DFT results

[r²SCAN] bismuth oxyfluoride (BiOF) (Pbcm): theoretical VBM–CBM gap = 3.6 eV [expt.: BiOF (P4/nmm): band gap 3.6 eV (approximate value)]
[PET-MAD-S 1.6 (machine-learned potential)] WMoPt2 (Pm), +1.5% axial strain in the [001] direction: E(ε) − E(0) = 2.991 meV/atom, σ (uniaxial, tension positive) = 4.271 GPa
[PBEsol] 4H-SiC (P63mc): m_e* = 0.35 m_0 [expt.: electron mass 0.36 m_e (4H, 300 K)]
[PBEsol] AuSn2 (I4/mmm), (001) in-plane biaxial strain of -1.2%: mean atomic volume = 23 A^3/atom [expt.: unstrained AuSn2 (Pbca): volume 23.72 Å³/atom (diffraction)]